First-principles data

1. IrPtNi$_6$Si$_8$ [Pm, no. 6]: PBEsol lattice constant a 5.197 Å, lattice constant b 3.389 Å, lattice constant c 11.41 Å, density 7.968 g/cm³, mean distance to the nearest neighbour 2.295 Å, β of the conventional cell 90.14 °
2. Zr$_4$CN$_3$ [Pmmm, no. 47]: PBE density of states within about 0.2 eV of the Fermi level 0.314 states/eV per atom
3. HfTaCSi [R3m]: PET-MAD-S 1.6 (machine-learned potential) volume 14.6 Å³ per atom
4. Al₄GaInN₆ [Cm], under biaxial strain of +1.6% in the (100) plane: PBEsol calculated band gap 2.38 eV
5. ordered AlAs$_{0.5}$Sb$_{0.5}$ [P$\bar{4}$m2, no. 115]: PBEsol lowest optical phonon at the zone centre (negative if imaginary) 74.15 cm⁻¹
6. ordered CdS$_{0.5}$Se$_{0.5}$ [P3m1, no. 156]: LDA (VWN) calculated band gap 0.40 eV
7. ordered PdGe$_{0.125}$Si$_{0.875}$ [Pm, no. 6]: PET-OMat-S (machine-learned potential) energy of formation -0.51 eV per atom
8. Hg3ZnSe2TeS [Pm], +2% biaxial strain in the (001) plane, other dimensions held: PBEsol calculated band gap 0.00 eV
9. SrCaHfBiO$_6$ [F$\bar{4}$3m, no. 216]: PBE density of states within about 0.2 eV of the Fermi level 0.218 states/eV per atom
10. ScCu$_2$GaO$_4$ [P$\bar{3}$m1, no. 164], pressure: 12 GPa: PBEsol volume 11.0 Å³ per atom
11. Pb2HfTiO6 [Amm2]: r2SCAN (remark: doubtful) mean electron mass 1.13 electron masses
12. PbSb2O6-type nickel(II) antimonate: PBEsol lowest optical phonon at the zone centre (negative if imaginary) 102.1 cm⁻¹
13. wurtzite GaP [P63mc]: r2SCAN calculated smallest direct gap 1.737 eV [experiment: GaP (P63mc): band gap 2.19 eV (nanostructure, film, 10 K, photoluminescence excitation)]
14. SnO [Pmn21]: rVV10 shear modulus (Hill average) 11.83 GPa, Young's modulus (Hill average) 29.74 GPa, energy relative to the P4/nmm structure 75.28 meV/atom
15. InAl$_5$Sb$_6$ [P31m, no. 157], (10$\bar{1}$0)-plane biaxial strain: +1.2%: AM05 volume 31.0 Å³ per atom
16. Na$_3$AsP$_2$H$_{18}$ [P$\bar{3}$m1, no. 164], (10$\bar{1}$0)-plane biaxial strain: -1.5%: HSE06 calculated band gap 0.89 eV